{"compound": "cesium indium diphosphate", "space_group": "P21/c, No. 14", "method": "DFT (r2SCAN)", "volume [Å^3/atom]": 15.4, "experiment": "volume = 15.17 Å³/atom (293 K, diffraction)"}
{"compound": "Sn2Te2Se", "space_group": "R-3m, No. 166", "method": "r2SCAN+rVV10", "volume [Å^3/atom]": 29.8}
{"compound": "KYbSiS4", "space_group": "P21", "method": "DFT (r2SCAN)", "volume [Å^3/atom]": 24.7, "experiment": "volume = 24.10 Å³/atom (298 K, diffraction)"}
{"compound": "vanadium tin antimonide VSnSb", "space_group": "Fddd, No. 70", "method": "DFT (r2SCAN)", "volume [Å^3/atom]": 20.4}
{"compound": "CrRhSnO6", "space_group": "P42nm", "method": "r2SCAN+U", "volume [Å^3/atom]": 10.7}
{"compound": "LaGdOs2P2O2", "space_group": "P4mm", "method": "DFT (r2SCAN)", "volume [Å^3/atom]": 16.8}
{"compound": "CoNiRh", "space_group": "P21/m", "method": "DFT (r2SCAN)", "volume [Å^3/atom]": 11.9}
{"compound": "ZrNaRb2OF5", "space_group": "I4mm, No. 107", "method": "DFT (r2SCAN)", "volume [Å^3/atom]": 16.5}
{"compound": "intermetallic LaAu6", "space_group": "C2/c, No. 15", "method": "DFT (r2SCAN)", "volume [Å^3/atom]": 20.1}
{"compound": "strontium technetium fluoride SrTc2F11", "space_group": "I4/mcm, No. 140", "method": "DFT (r2SCAN)", "volume [Å^3/atom]": 15.5}
{"compound": "potassium chromium oxide KCr5O8", "space_group": "C2/m, No. 12", "method": "r2SCAN+U", "volume [Å^3/atom]": 11.1}
{"compound": "In2Sn2S3", "space_group": "C2/c", "method": "r2SCAN+rVV10", "volume [Å^3/atom]": 25.0}